ZnCu₂SiTe₄ [Pmn2₁, orthorhombic], non-spin-polarized | DFT (r2SCAN) | formation energy from the elements: -0.2 eV/atom
Sn2SeBr2 [R-3m] | r2SCAN+rVV10 | formation energy from the elements: -0.6 eV/atom
AgTaO3 [R-3] | DFT (PBEsol) | formation energy from the elements: -2.0 eV/atom
EuTcH8 [I4mm] | hybrid DFT (HSE06) | formation energy from the elements: -0.2 eV/atom
PdCoLaBaO₆ [R-3, rhombohedral] | r2SCAN+U | formation energy from the elements: -2.1 eV/atom
iron sesquioxide (Fe₂O₃) [P-1, triclinic] | r2SCAN+U | formation energy from the elements: -1.6 eV/atom [lab value: Fe2O3 (R-3c): formation enthalpy = -824.2 kJ/mol, or -1.708 eV/atom]
Ti3NbSb4 [P-3m1] | DFT (r2SCAN) | formation energy from the elements: -0.4 eV/atom
InPtCa [Pnma, orthorhombic] | DFT (r2SCAN) | formation energy from the elements: -0.9 eV/atom
Ti₃La₄O₉S₃ [P4/nmm, tetragonal] | r2SCANh | formation energy from the elements: -3.3 eV/atom
ScCsS₂ [I-42d, tetragonal] | r2SCAN+rVV10 | formation energy from the elements: -1.9 eV/atom
AlMnLiAs₂ [P-4m2, tetragonal] | DFT (r2SCAN) | formation energy from the elements: -0.5 eV/atom
PaNi₃S₄ [Pm-3n, cubic] | DFT (r2SCAN) | formation energy from the elements: -1.0 eV/atom
triiron silicide (Fe₃Si) [P6₃/mmc, hexagonal] | DFT (r2SCAN) | formation energy from the elements: -0.2 eV/atom [lab value: Fe3Si (Fm-3m): formation enthalpy = -80.39 kJ/mol (298 K, calorimetry by Körber and Oelsen)]
ZrNiLi₂O₄ [P4/mmm, tetragonal] | DFT (PBE) | formation energy from the elements: -2.1 eV/atom
LaOI₂ [C2/m, monoclinic] | r2SCAN+rVV10 | formation energy from the elements: -2.3 eV/atom
MnRuO3 [Pnma] | r2SCAN+U | formation energy from the elements: -1.5 eV/atom